DFT results

We ran r2SCAN+rVV10 on the mercury cadmium telluride HgCd7Te8 (F-43m) and found that its volume is 34.7 Å³ per atom. When the strontium gold selenide Sr8Au2Se7 (R-3m) is calculated with r2SCAN+rVV10, the volume is 30.1 Å³ per atom. We ran DFT-r2SCAN on the erbium yttrium copper oxide ErY2CuO6 (P1) and found that its volume is 12.7 Å³ per atom. We ran DFT-r2SCAN on Sc2Zr6C7 (Fm-3m) and found that its magnetic moment is 0.00 μB per atom. We ran r2SCAN+U on the calcium yttrium manganese oxide CaY6Mn5O18 (P1) and found that its bulk modulus is 170 GPa. When Sc3IrS6 (Fdd2) is calculated with G₀W₀@r2SCAN, before the exciton, the theoretical band gap by G0W0, before the exciton is 2.48 eV. We ran DFT-r2SCAN on Fe10GaB3 (Fm-3m) and found that its magnetic moment is 1.68 μB per atom. When Sc2Be24C9N6 (P-31m) is calculated with GW (G₀W₀@r2SCAN), the theoretical band gap is 2.23 eV. When intermetallic BaZr4Tc3Bi (P4/nmm) is calculated with DFT-r2SCAN, the bulk modulus is 62 GPa. We ran DFT-r2SCAN on intermetallic WIr8Tl (Cmmm) and found that its density is 19.68 g/cm³, its cohesive energy is 6.75 eV/atom and its states at Fermi level is 0.647 per eV per atom. We ran DFT-HSE06 on Pd6AsS (P21/c) and found that its magnetic moment is 0.00 μB per atom. We ran DFT-HSE06 on the barium strontium oxide Ba5SrO6 (C2/m) and found that its theoretical band gap is 3.48 eV. We ran DFT-r2SCAN on Cs2Ba2TiNb2O10 (Cmce) and found that its magnetic moment is 0.00 μB per atom. When iron monoboride (Pccn) is calculated with DFT-r2SCAN, the largest atomic moment is 2.14 μB, the magnetisation is 1.34 T, the size of the spin polarisation at Fermi level is 31 % and the lead of parallel spins over the best other order is 22 meV per magnetic atom. When FeB (Pnma) is measured, the ordered moment is 1.1 μB (for Fe, 4 K, magnetisation) and the saturation moment per atom is 0.56 μB (extrapolated to 0 K). When HZO (Pban) is calculated with DFT-r2SCAN, the shear modulus is 65 GPa and the Young's modulus is 175 GPa. When CsSi3BP4 (C2/m) is calculated with G₀W₀@r2SCAN, the theoretical band gap by G0W0 is 2.37 eV. When silver ferrite (Pna21) is calculated with DFT-r2SCAN, the largest atomic moment is 3.53 μB, the magnetisation is 0.00 T and the lead of parallel spins over the best other order is -393 meV per magnetic atom. We ran DFT-r2SCAN on the (010) surface plane of intermetallic La2PbBi (Cmcm) (remark: on the La side of (010), next to La) and found that its energy of NH3's fragments side by side in r2SCAN is -1.46 eV. We ran DFT-r2SCAN on cubic NaWO3 and found that its volume is 11.7 Å³ per atom. Measurements on it find a volume of 11.41 Å³/atom (diffraction). We ran DFT-r2SCAN on the terbium cadmium sulfide Tb2CdS4 (Fd-3m) and found that its shear modulus is 24 GPa and its Young's modulus is 65 GPa. When Ti6C5O (P4/mmm) (face: (0 0 1)) is calculated with DFT-PBEsol, the surface energy of the lowest termination of (001) is 1.57 J/m² and the work function of the lowest termination of (001) is 2.13 eV. When intermetallic RePt (P63/mmc) is calculated with DFT-r2SCAN, the shear modulus is 154 GPa and the Young's modulus is 402 GPa. We ran DFT-r2SCAN on Ti25Mo5N29 (P4/m) and found that its magnetic moment is 0.00 μB per atom. When Bi7MoO8(NO3)8 (Cm) is calculated with r2SCAN+rVV10, the largest atomic moment is 1.64 μB and the magnetisation is 0.06 T. We ran r2SCAN+rVV10 on the (210) surface plane of MgInO(BO3) warwickite and found that its ionization energy is 6.22 eV. When the (001) surface plane of intermetallic Zr2Ru5Ga2 (Cmcm) is calculated with DFT-r2SCAN, the work function is 4.29 eV. When the cadmium zinc phosphide CdZn3P8 (C2) is calculated with r2SCAN+rVV10, the bulk modulus is 76 GPa. We ran DFT-r2SCAN on Hf3CBi2N (R3m) and found that its volume is 19.3 Å³ per atom. When the calcium magnesium nickel hydride CaMgNiH4 (P213) is calculated with DFT-r2SCAN, the volume is 10.7 Å³ per atom. We ran DFT-HSE06 on the barium tin telluride Ba3SnTe4 (Cmm2) and found that its theoretical least direct gap is 2.41 eV and its density is 5.23 g/cm³. When LaYB2O6 (P-1) is calculated with DFT-r2SCAN, the formation energy is -3.33 eV per atom. When intermetallic TiAuAl2 (P4/mmm) is calculated with DFT-r2SCAN, the volume is 15.7 Å³ per atom.